KAgF4 (I4/mcm): theory against experiment

### Volume
| source | value | notes |
|---|---|---|
| r²SCAN+rVV10 | 15.9 Å³/atom | calculated |
| optB88-vdW | 16.53 Å³/atom | calculated |
| r²SCANh | 16.33 Å³/atom | calculated |
| DFT (PBEsol) | 16.58 Å³/atom | calculated |
| DFT (r2SCAN) | 16.43 Å³/atom | calculated |
| DFT (PBE) | 18.06 Å³/atom | calculated |
| DFT-LDA | 14.87 Å³/atom | calculated |
| hybrid DFT (HSE06) | 17.36 Å³/atom | calculated |
| measured | 16.17 Å³/atom | diffraction |

### Lattice constant a
| source | value | notes |
|---|---|---|
| DFT (PBEsol) | 5.874 Å | calculated |
| hybrid DFT (HSE06) | 5.99 Å | calculated |
| measured | 5.9 Å | powder diffraction |
| measured | 5.847 Å | diffraction |

### Density
| source | value | notes |
|---|---|---|
| DFT (PBEsol) | 3.721 g/cm³ | calculated |
| DFT (PBE) | 3.42 g/cm³ | calculated |
| r²SCAN+rVV10 | 3.88 g/cm³ | calculated |
| DFT (r2SCAN) | 3.75 g/cm³ | calculated |
| hybrid DFT (HSE06) | 3.55 g/cm³ | calculated |
| r²SCANh | 3.78 g/cm³ | calculated |
| measured | 3.81 g/cm³ | KBrF4 type, powder, X-ray density |